Calculated properties

[rSCAN] Y₃Se₄, two-dimensional crystal (remark: doubtful: it includes the strain energy of another functional's geometry): formation energy = -2.08 eV/atom
[PW91] PbCuTe2 in P4/mmm (remark: doubtful): mean Fermi velocity = 5.086 10⁵ m/s
[MACE-MPA-0 (machine-learned potential)] NbNiSi₂ in Pmmm (remark: doubtful: it relaxed to a cell whose proportions differ from the given one's by over 8%; without LO-TO splitting): highest zone-center phonon = 328 cm-1
[DFT-LDA] ordered Mo₀.₅W₀.₅O₃ in P4/mmm, +1% biaxial strain in the (001) plane (remark: without LO-TO splitting): highest zone-center phonon = 981 cm-1
[MACE-MPA-0+D3(BJ) (machine-learned potential)] Al₂Ga₄P₃Sb₃ in P-4m2, P-4m2 order with 22% unlike pairs: volume = 24.1 Å³/atom
[PET-OMat-S (machine-learned potential)] Cr₂ThSi₂ in I4/mmm, +2% biaxial strain in the (001) plane: energy relative to the unstrained cell = 5.701 meV/atom, mean in-plane stress, positive in tension = 2.570 GPa
[GGA-PBEsol] cubic HfPbO₃: volume = 14.0 Å³/atom [experiment: HfPbO3 (Pbam): volume 13.97 Å³/atom (diffraction)]
[GGA-PBEsol] zincblende CdS, -1.5% biaxial strain in the (110) plane, other dimensions held: lowest optical phonon at the zone centre (negative if imaginary) = 246.4 cm⁻¹
[Tersoff (force field)] ordered Si₀.₅Ge₀.₅ in Amm2 (remark: without LO-TO splitting): highest zone-center phonon = 501 cm-1 [experiment: Si0.5Ge0.5 (diamond-type random alloy, Fd-3m): highest zone-centre phonon 490 cm⁻¹ (film, 300 K, Raman scattering)]
[GGA-PBE] IrMn₃ in P6₃/mmc, +0.8% biaxial strain in the (10-10) plane: lattice constant c = 4.074 Å, density = 12.56 g/cm³, mean distance to the nearest neighbour = 2.462 Å, shortest distance from Mn to its first shell of neighbours = 2.424 Å, longest distance from Mn to its first shell of neighbours = 2.771 Å, strain normal to the (10-10) plane = -0.604 % [experiment: unstrained IrMn3 (L12 (AuCu3 type), Pm-3m): density 11070 kg/m³, or 11.07 g/cm³]
[GGA-PBEsol] TiTaSi₂ in Cmmm: volume = 14.9 Å³/atom
[r²SCAN] ordered Hf₀.₅Zr₀.₅N in P-3m1, +0.75% uniaxial strain along [11-20]: calculated band gap = 0.00 eV
[RPBE] NiFe₂Ru in P4/mmm: calculated band gap = 0.00 eV
[GGA-PBEsol] Hg₃PbSeTe₃ in P4/mmm: lattice constant a = 6.096 Å, lattice constant c = 5.939 Å, density = 9.559 g/cm³, mean distance to the nearest neighbour = 2.970 Å, shortest distance from Se to its first shell of neighbours = 2.970 Å, longest distance from Se to its first shell of neighbours = 3.048 Å
[PBE+U] ZnV₃ScO₈ in Cc: magnetic moment = 0.00 μB/atom
[GGA-PBE] ordered Ga₀.₂Al₀.₈P in Imm2, at 1.5 GPa: volume = 20.5 Å³/atom
[PBE+U] CoAgGd₄O₈ in Cmmm: formation energy = -2.68 eV/atom
[GFN1-xTB (tight binding)] rock-salt InN in Fm-3m, +0.75% biaxial strain in the (001) plane: energy relative to the unstrained cell = 1.817 meV/atom, mean in-plane stress, positive in tension = 2.261 GPa
[GGA-PBE] ordered Ba₀.₅Ca₀.₅Sb₂ in Pm: lattice constant a = 4.857 Å, lattice constant b = 4.377 Å, lattice constant c = 9.497 Å, density = 5.605 g/cm³, mean distance to the nearest neighbour = 3.121 Å, β of the conventional cell = 102.9 °
[PBE+U] TiZrMgBaO₆ in F-43m (remark: doubtful): hole mass (harmonic mean over directions) = 1.384 m_e
[rev-vdW-DF2] famatinite Ga₀.₇₅Al₀.₂₅As, +1% uniaxial strain along [100]: hole mass (harmonic mean over directions) = 0.097 m_e
[HSE06@PBE] cubic ZrBaO₃ in Pm-3m: calculated smallest direct gap = 5.234 eV [experiment: smallest direct gap 4.89 eV (cubic perovskite, UV-visible transmittance)]
[rev-vdW-DF2] ScB₃N₄ in C2/m: density = 3.178 g/cm³, mean distance to the nearest neighbour = 1.534 Å, lattice constant a = 11.38 Å, lattice constant b = 2.578 Å, lattice constant c = 9.882 Å, β of the conventional cell = 105.9 °
[GGA-PBE] Mo₂WZr₃N₆ in P3m1, at 5 GPa: density of states within about 0.4 eV of the Fermi level = 0.441 states/eV per atom
[HSE] NaBiS2 in P-6m2: calculated band gap = 2.15 eV [experiment: NaBiS2 (alloy, Fm-3m): band gap 1.4 eV (nanostructure, optical absorption)]
[GGA-PBEsol] ordered W₀.₅Mo₀.₅N in P-3m1, -2% biaxial strain in the (0001) plane: volume = 9.6 Å³/atom
[GGA-PBE] marcasite-type RuAs₂ in Pnnm, -1.5% uniaxial strain along [010]: hole mass (harmonic mean over directions) = 0.192 m_e, energy relative to the unstrained cell = 4.101 meV/atom, uniaxial stress, positive in tension = -5.109 GPa
[PET-OMat-S (machine-learned potential)] Ni2Cu3Al3 in P-6m2: volume = 13.2 Å³/atom
[GGA-PBE] MoWTaTi in Cmm2, +1.6% biaxial strain in the (010) plane, other dimensions held: density of states within about 0.2 eV of the Fermi level = 1.175 states/eV per atom, energy relative to the unstrained cell = 11.77 meV/atom, mean in-plane stress, positive in tension = 6.776 GPa
[PBE0@PBE] PbSrAsBr in Pmm2, on the lattice of SrPbAsI: calculated band gap = 1.42 eV
[DFT-LDA] Sn₂WZrS₈ in C2/m, +2.25% shear strain between [010] and [001]: density of states within about 0.4 eV of the Fermi level = 0.381 states/eV per atom, energy relative to the unstrained cell = 0.585 meV/atom, shear stress = 0.377 GPa
[GGA-PBEsol] O3-VNaO₂ (remark: not the ground state): volume = 10.2 Å³/atom